DD-r2SCANH with spin-orbit coupling gives Ge4 O9 Sn1 [C2] a calculated band gap of 5.73 eV.
r2SCAN+U predicts that Fe4 O9 Ti2 [Cc] has a formation energy of -2.27 eV/atom.
r2SCAN predicts that the (11-3) surface of Sr2La2Cr3MoO12 [C2/m] has a surface energy of 1.40 J/m2.
r2SCAN predicts that UCo2Ga [P21/m] has a shear modulus of 53 GPa and a Young's modulus of 135 GPa.
DD-r2SCANH with spin-orbit coupling predicts that ordered Cd₀.₅Zn₀.₅Te [I4̄2d] has a calculated band gap of 1.87 eV.
r2SCAN predicts that Al1 B4 Sc3 [P6̄m2] (spin-orbit: if heavy) has a phonon-limited resistivity at 300 K along the best direction in r2SCAN, with any correction for spin-orbit coupling of 19.68 μΩ cm, a ratio of the highest to the lowest resistivity by direction in r2SCAN, with any correction for spin-orbit coupling of 1.86, a phonon-limited resistivity at 77 K by Ziman's formula in r2SCAN, with any correction for spin-orbit coupling of 3.17 μΩ cm, a rise of the phonon-limited resistivity with temperature at 300 K of 0.410 % per K, a Drude lifetime of the electrons at 300 K in r2SCAN, with any correction for spin-orbit coupling of 8.0 fs and a plasma energy in r2SCAN, with any correction for spin-orbit coupling of 5.11 eV.
r2SCAN gives MnInAlS4 [I-4] a bulk modulus of 39 GPa.
r2SCAN gives Sc1 Ti2 W1 [Fm3̄m] a shear modulus of 9 GPa and a Young's modulus of 26 GPa.
HSE06 with independent particles predicts that BiGaO3 [Pcca] has a Abbe number on HSE06's bands of 24.4, an electronic permittivity by independent particles on HSE06's bands of 4.35 and an absorption coefficient at 193 nm on HSE06's bands of 66.48 per μm.
HSE06 gives cubic SrSnO₃ a calculated band gap of 3.15 eV. In experiments on SrSnO3 (Pnma), the optical gap is 3.88 eV (298 K, direct allowed, undoped sample, UV-visible absorption).
r2SCAN gives rhombohedral double perovskite Ba₂BiSbO₆ a volume of 15.7 Å³/atom. Experiment gives Ba2BiSbO6 (R-3) a volume of 15.66 Å³/atom (diffraction).
r2SCAN predicts that In3 O6 V1 [Ia3̄] has a bulk modulus of 177 GPa.